Simulation summary

monoclinic RbTaO3 in C2/m, +3.6% uniaxial strain along [010]
functional: PBEsol
cell length a: 9.496 Å
cell parameter along the b axis: 8.822 Å
unit cell dimension c: 8.041 Å
density ρ: 6.226 g/cc
⟨d<sub>NN</sub>⟩: 2.094 Å
shortest center-to-vertex distance in the O coordination polyhedron: 1.823 Å
observed: RbTaO3 (C2/m): a = 9.589, b = 8.505, c = 8.135 Å (X-ray diffraction, on the paper's own axes)

monoclinic WNi<sub>2</sub>RuSi<sub>4</sub> in Pm, no. 6, pressurized to 6 GPa
functional: PBEsol
cell length a: 5.603 Å
cell parameter along the b axis: 2.863 Å
unit cell dimension c: 6.312 Å
density ρ: 8.440 g/cc
⟨d<sub>NN</sub>⟩: 2.351 Å
avg. NN distance at the W site (6 neighbors): 2.497 Å

monoclinic ScRh<sub>3</sub>Co<sub>3</sub>P<sub>4</sub> in Pm, no. 6, -3.6% axial strain in the [010] direction
functional: PBEsol
cell length a: 6.750 Å
cell parameter along the b axis: 3.421 Å
unit cell dimension c: 6.729 Å
density ρ: 8.050 g/cc
⟨d<sub>NN</sub>⟩: 2.285 Å
shortest center-to-vertex distance in the Co coordination polyhedron: 2.186 Å

tetragonal Eu<sub>2</sub>Ni<sub>2</sub>In in P4/mbm, no. 127
functional: PBE+U
cell length a: 7.300 Å
unit cell dimension c: 4.290 Å

ScFeGe in P-62m
functional: PBEsol
cell length a: 6.378 Å
unit cell dimension c: 3.898 Å
density ρ: 6.290 g/cc
⟨d<sub>NN</sub>⟩: 2.542 Å
observed: a = 6.532, c = 3.874 Å (2 K, neutron powder diffraction)

SiS2 in Pa-3
functional: PBEsol
cell length a: 5.691 Å
density ρ: 3.323 g/cc
⟨d<sub>NN</sub>⟩: 2.328 Å
observed: SiS2 (Ibam): density 2020 kg/m³ (298 K)

hcp rhenium, under biaxial strain of +1% in the (11-20) plane
functional: PBE
cell length a: 2.790 Å
unit cell dimension c: 4.526 Å
density ρ: 20.45 g/cc
⟨d<sub>NN</sub>⟩: 2.753 Å
shortest center-to-vertex distance in the Re coordination polyhedron: 2.753 Å
longest Re–neighbour distance in the first coordination sphere: 2.790 Å
observed: unstrained Re (P63/mmc): a = 2.761, c = 4.456 Å (295 K, x-ray diffraction); unstrained Re (hex, P63/mmc): density 21 g/cm³

monoclinic CrPtS<sub>4</sub> in P2/m, no. 10, under biaxial strain of +3% in the (100) plane
functional: rVV10
cell length a: 4.951 Å
cell parameter along the b axis: 3.656 Å
unit cell dimension c: 6.268 Å
density ρ: 5.493 g/cc
⟨d<sub>NN</sub>⟩: 2.427 Å
shortest center-to-vertex distance in the Cr coordination polyhedron: 2.420 Å